{"compound": "Mg2Ga2Se5 (magnesium gallium selenide)", "space_group": "P-3m1, no. 164", "method": "r2SCAN+rVV10", "shear modulus [GPa]": 23, "Young modulus [GPa]": 57}
{"compound": "Pt7Sb (platinum antimonide)", "space_group": "Fm-3m, no. 225", "method": "r2SCAN+rVV10", "formation enthalpy [eV/atom]": -0.10}
{"compound": "Lu3Cu3AlSi2 (lutetium copper aluminum silicide)", "space_group": "Cmc21, no. 36", "method": "r2SCAN", "volume per atom [A^3/atom]": 17.6}
{"compound": "(111)-oriented intermetallic Li5IrPd4In6 surface", "space_group": "F-43m, no. 216", "method": "r2SCAN", "E_ad (intact CH4, r2SCAN) [eV]": -0.23}
{"compound": "(100)-oriented Cd14GeTe16 surface", "space_group": "Pmm2, no. 25", "method": "r2SCAN+rVV10", "remark": "may be polar", "surface energy [J m⁻²]": 0.46}
{"compound": "cubic perovskite strontium metasilicate", "method": "HSE06", "calculated energy band gap [eV]": 4.73}
{"compound": "(100)-oriented orthorhombic lanthanum iron oxide surface", "space_group": "Pnma, no. 62", "method": "r2SCAN+U+rVV10", "VBM depth below vacuum [eV]": 5.76}
{"compound": "Ag2CdSiTeS3", "space_group": "Cm, no. 8", "system": "hydrogen interstitial defect (H_i)", "method": "the study of a defect in DD-RSH-CAM (with r2SCAN's lattice and size correction)", "defect acceptor ionization energy E_A − E_V from DD-RSH-CAM [eV]": 1.26, "depth of the deepest CTL from the closest band edge (DD-RSH-CAM functional) [eV]": 0.65, "interstitial H donor level below the CBM (DD-RSH-CAM) [eV]": 0.65, "formation energy of interstitial H⁺ with the Fermi level at the valence band maximum (DD-RSH-CAM, H2 gas reference) [eV]": 0.43}
{"compound": "Ni8Al2P (nickel aluminum phosphide)", "space_group": "I4/mmm, no. 139", "method": "r2SCAN", "magnetization M [Bohr magnetons per atom]": 0.00}
{"compound": "SnTa4O11 (tin tantalum oxide)", "space_group": "P6322, no. 182", "method": "r2SCAN", "formation enthalpy [eV/atom]": -2.88}
{"compound": "RaTe3O9", "space_group": "P21/m", "system": "(001) surface", "method": "r2SCAN", "IE (semilocal DFT) [eV]": 5.75, "χ (semilocal DFT) [eV]": 3.34}
{"compound": "Sc2Al4O9 (scandium aluminum oxide)", "space_group": "P-3c1, no. 165", "method": "HSE06", "volume per atom [A^3/atom]": 9.5}
{"compound": "HgCd3O4 (mercury cadmium oxide)", "space_group": "I-42m, no. 121", "method": "HSE06", "calculated energy band gap [eV]": 0.48}
{"compound": "mullite-type Bi2Al4O9", "method": "PBEsol", "volume per atom [A^3/atom]": 11.9, "experiment": "volume 11.90 Å³/atom (diffraction)"}
{"compound": "EuTcO3 (europium technetium oxide)", "space_group": "Pnma, no. 62", "method": "HSE06", "formation enthalpy [eV/atom]": -2.25}
{"compound": "Cs2Ba4CuZn4Ge4Si25", "space_group": "I-4, no. 82", "method": "r2SCAN", "formation enthalpy [eV/atom]": -0.20}
{"compound": "Zr6Pb3C4 (zirconium lead carbide)", "space_group": "R3m, no. 160", "method": "r2SCAN", "formation enthalpy [eV/atom]": -0.78}
{"compound": "intermetallic Pt2AgHg2", "space_group": "R-3m, no. 166", "method": "PBEsol", "volume per atom [A^3/atom]": 17.6}
{"compound": "BiAsS4", "space_group": "P21", "method": "r2SCAN+rVV10", "formation enthalpy [eV/atom]": -0.19}
{"compound": "Ca4N2F", "space_group": "R-3m, no. 166", "method": "r2SCAN", "volume per atom [A^3/atom]": 18.9}
{"compound": "BaB2Se6", "space_group": "Cmce, no. 64", "method": "r2SCAN+rVV10", "volume per atom [A^3/atom]": 24.9, "experiment": "volume 24.85 Å³/atom (diffraction)"}
{"compound": "Ac3Si6N11", "space_group": "Pmmn, no. 59", "system": "boron-on-silicon substitution (B_Si)", "method": "r2SCAN, against HSE06's band edges", "donor ionisation energy (E_C − E_D) [eV]": 3.18, "min(E_T − E_V, E_C − E_T) for the deepest defect level [eV]": 0.87, "ionisation energy E_A of the boron acceptor measured from the valence-band edge [eV]": 0.87}
{"compound": "ThHf2S6 (thorium hafnium sulfide)", "space_group": "P-31m, no. 162", "method": "a fit to the RPA's screening (on r2SCAN's bands)", "range-separation parameter [Å⁻¹]": 1.28}
{"compound": "Fe3Al2Si3O12", "space_group": "Ia-3d, no. 230", "method": "HSE06", "calculated energy band gap [eV]": 3.89}
{"compound": "AgAu2Sc2InO6", "space_group": "C2/m, no. 12", "method": "HSE06", "calculated energy band gap [eV]": 1.80}
{"compound": "LiCa6Nb16O32", "space_group": "P2", "method": "r2SCAN", "magnetization M [Bohr magnetons per atom]": 0.00}
{"compound": "Li2Al2SeS3", "space_group": "C2", "method": "HSE06", "calculated energy band gap [eV]": 4.36}
{"compound": "intermetallic PtCuBe4", "space_group": "F-43m, no. 216", "method": "r2SCAN", "shear modulus [GPa]": 116, "Young modulus [GPa]": 286}
{"compound": "GePBr", "space_group": "Pnnm", "method": "r2SCAN", "formation enthalpy [eV/atom]": -0.28}
{"compound": "Ni4Zn2Si6H", "space_group": "Cmm2", "system": "no spin", "method": "r2SCAN", "volume per atom [A^3/atom]": 12.5}
{"compound": "Sr2YNbO6 (strontium yttrium niobate)", "space_group": "P21/c, no. 14", "method": "HSE06", "calculated energy band gap [eV]": 4.89, "experiment": "band gap 3.9 eV (powder, diffuse reflectance)"}
{"compound": "Ba2C7O", "space_group": "C2/m, no. 12", "method": "r2SCAN", "area-averaged γ of the equilibrium crystal shape (ECS) [J m⁻²]": 0.74, "surface area fraction of the dominant form on the equilibrium crystal shape [%]": 62, "flatness of the Wulff construction": 3.9, "particle elongation (Gibbs–Wulff construction)": 1.09, "ECS sphericity": 0.67, "5 nm particle formation energy [eV/atom]": -0.507}